Crystal	Space group	lab value	Functional	Calculated minimum vertical gap between the valence and conduction bands [eV]
cadmium diphosphide (CdP2)	I4_122	CdP2 (P43212): band gap = 2.02 eV (single crystal, 293 K)	HSE06	2.18